DFT-PBEsol gives Ga3AlN4 (I-42m) (+2.4% biaxial strain in the (001) plane, other dimensions held) a strain energy Es of 15.86 meV atom⁻¹ and a direction-averaged in-plane stress σip (positive for tension) of 9.221 GPa.
DFT-PBEsol predicts that ordered Cd0.25Hg0.25Zn0.5S (Cm, No. 8) (+0.75% uniaxial strain parallel to [010]) (remark: doubtful) has an average ε∞ of 7.025 and a polarization-averaged long-wavelength refractive index of 2.651.
MACE-MPA-0+D3(BJ) (machine-learned potential) predicts that Bi2Se6Sr3 (R-3m, No. 166) has a volume per atom of 29.4 Å3/atom.
r2SCAN+D3(BJ)+SOC predicts that AgCd2Y3 (P4/mmm, No. 123) has a calculated energy band gap of 0.00 eV.
rMS-RPBEl predicts that Al6CuTi (P4/mmm, No. 123) has a volume per atom of 15.5 Å3/atom.
DFT-HSE06 gives InSTe (Cmcm, No. 63) (at p = 4.5 GPa) (remark: without LO-TO splitting) a highest phonon wavenumber at q = 0 (without LO–TO splitting) of 269 cm^-1.
DFT-r2SCAN gives RbKZnSn (P21/m) (+1.2% biaxial strain in the (001) plane) (remark: without LO-TO splitting) a highest phonon wavenumber at q = 0 (without LO–TO splitting) of 237 cm^-1.
DFT-HSE06 predicts that CaO6Sb2Sn (R3, No. 146) (+2.25% shear, axes [1-100] and [0001]) has a calculated smallest valence-to-conduction band gap at the same k-point of 4.372 eV.
r2SCAN+SOC predicts that weberite-type La3TaO7 (Cmcm) has a calculated energy band gap of 3.96 eV. In experiments on it, the band gap is 4.6 eV (orthorhombic weberite).
WC gives Al2InP2Sb (P3m1, No. 156) a DOS within ~0.2 eV of EF of 0.129 states/eV per atom.
OFR2 predicts that Al3NbRh2 (P4/mmm, No. 123) (-1% equibiaxial strain in (001)) has a volume per atom of 14.1 Å3/atom.
r2SCAN+SOC predicts that TiV5Sb2 (P-4m2) has a DOS within ~0.2 eV of EF of 0.977 states/eV per atom.
DFT-r2SCAN gives GaScAl2N4 (Cm) a static dielectric constant ε0 of 32.2.
HSE06+D3(BJ) predicts that 4H-tin disulfide (-3.6% uniaxial deformation along [11-20], cell otherwise fixed) has a calculated smallest valence-to-conduction band gap at the same k-point of 2.389 eV. As measured, unstrained SnS2 (P-3m1) has a smallest direct gap of 2.88 eV (optical measurement).
DFT-PBEsol predicts that LiNOZr (Pmmn, No. 59) (using the LiTiNO cell parameters) (remark: without LO-TO splitting) has a highest phonon wavenumber at q = 0 (without LO–TO splitting) of 766 cm^-1.
DFT-HSE06 gives CaIrPtSi2 (I-4m2, No. 119) a calculated energy band gap of 0.00 eV.
DFT-PBEsol predicts that Cu4HfSc (P4/mmm, No. 123) has a wavenumber of the lowest-lying optical phonon at the Brillouin zone centre (negative if imaginary) of 91.31 cm^-1, an ab-plane electron-phonon resistivity at 300 K of 20.80 μΩ-cm, a c-axis electron-phonon resistivity at 300 K of 66.08 μΩ-cm, a dimensionless electron–phonon coupling λel-ph of 0.299 and a 300 K electron mean free path of 7.664 nm.
optB88-vdW gives Ba2F6Pb (Immm, No. 71) (+1.6% equibiaxial strain in (010)) a strain energy Es of 3.126 meV atom⁻¹ and a direction-averaged in-plane stress σip (positive for tension) of 1.656 GPa.
DFT-HSE06 predicts that PdPtSe3Te3Ti (R3, No. 146) has a calculated energy band gap of 0.48 eV.
DFT-r2SCAN predicts that As3Bi2Sb4Se3 (P-1, No. 2) has a DOS within ~0.4 eV of EF of 0.458 states/eV per atom and an ω_max(Γ) of the simulation cell of 159.8 cm^-1.
PET-MAD-S 1.6 (machine-learned potential) gives C2La5SiSnY (Immm, No. 71) (remark: doubtful: the cell and its end members may not have kept one structure) a ΔE_mix vs. Fm-3m Y6SnSiC2 and Fm-3m La6SnSiC2 of 9.711 meV atom⁻¹.
TASK predicts that BiLiO8W2 (I-4, No. 82) has an electron band mass of 1.34 m_0.
TPSS gives FrHgLiS2 (I-4m2, No. 119) an E_form of -0.89 eV per atom.
DFT-PBEsol gives InPd2Ti (P4/mmm, No. 123) an electron-phonon resistivity at 300 K of 43.3 μΩ-cm.
vdW-DF predicts that GeLaMn2Si (I4mm, No. 107) has a DOS within ~0.2 eV of EF of 0.729 states/eV per atom, a spin polarization around the Fermi energy of -35.68 % and a maximum atom-resolved spin moment of 2.171 μB.
HSEsol gives CuScSi (P-62m, No. 189) (using the ScRuSi cell parameters) a calculated energy band gap of 0.00 eV.
PET-MAD-S 1.6 (machine-learned potential) predicts that CaHN (Pnma) has a volume per atom of 11.3 Å3/atom.
DFT-r2SCAN gives CsLiTe (P4/nmm, No. 129) an orientationally averaged effective hole mass (harmonic average) of 0.801 m_0.
BLYP predicts that Ca2NF (R-3m) has an E_form of -2.41 eV per atom.
mTASK predicts that AlF6NaTl2 (Fm-3m, No. 225) has a calculated energy band gap of 7.14 eV.
DFT-PBEsol gives Ta2O5 (tantalum pentoxide) (Cmmm, No. 65) (+1.2% equibiaxial strain in (100)) (remark: without LO-TO splitting) a highest phonon wavenumber at q = 0 (without LO–TO splitting) of 829 cm^-1.
DFT-HSE06 gives Cd4HgS6Zn (P3m1, No. 156) a calculated smallest valence-to-conduction band gap at the same k-point of 1.660 eV.